DFT results

DFT (PBEsol) run on CdLiBi (space group P4/nmm, No. 129) finished: DOS within ~0.2 eV of EF = 0.353 states/eV per atom, VRH shear modulus G = 15.72 GPa, polycrystalline Young's modulus (Hill) = 41.78 GPa, elastic tensor component C11 = 65.32 GPa, elastic tensor component C12 = 43.45 GPa, elastic tensor component C13 = 28.72 GPa
PET-MAD-S 1.6 (machine-learned potential) run on MoCrNi2 (space group P4/mmm, No. 123), ε_biax = +1.2% in the (001) plane finished: mean atomic volume = 12.0 Å³ per atom
DFT (PBEsol) run on Al4AsSb3 (space group R3m), +3% biaxial strain in the (0001) plane finished: out-of-plane strain ε⊥ for the (0001) orientation = -1.611 %
DFT (r2SCAN) run on PbSiCSn (space group P3m1, No. 156), under an applied pressure of 4 GPa finished: DOS within ~0.4 eV of EF = 0.322 states/eV per atom
MACE-MPA-0 (machine-learned potential) run on Cu3Au-type Ag3Au finished: mean atomic volume = 18.0 Å³ per atom
PET-OMat-S (machine-learned potential) run on NbCoB (space group P-62m, No. 189) (remark: without LO-TO splitting) finished: highest phonon wavenumber at q = 0 (without LO–TO splitting) = 525 1/cm
PET-OMAD-S (machine-learned potential) run on MoReS4, 2D form, +3% in-plane biaxial strain finished: frequency of the lowest Γ-point optical mode (negative values denote imaginary frequencies) = 96.24 1/cm
MACE-MPA-0 (machine-learned potential) run on YAlO3 (space group R32, No. 155) finished: VRH shear modulus G = 75.19 GPa, polycrystalline Young's modulus (Hill) = 197.1 GPa, elastic tensor component C11 = 305.6 GPa, elastic tensor component C12 = 140.6 GPa, elastic tensor component C13 = 114.0 GPa, elastic tensor component C33 = 234.0 GPa
DFT (PBEsol) run on YInO3 (space group R3c, No. 161) (remark: doubtful) finished: computed minimum vertical band gap = 2.761 eV
DFT (PBEsol) run on AuTl3 (space group Pm-3n) finished: mean atomic volume = 25.5 Å³ per atom
DFT (PBEsol) run on Ge2Bi2Te5 (space group Cm, No. 8) finished: mean atomic volume = 31.1 Å³ per atom
DFT (r2SCAN) run on gray tin (Sn) (remark: without LO-TO splitting) finished: highest phonon wavenumber at q = 0 (without LO–TO splitting) = 189 1/cm [lab value: Sn (alpha (diamond cubic), Fd-3m): highest zone-centre phonon = 196.7 cm⁻¹ (film, 300 K, Raman mapping)]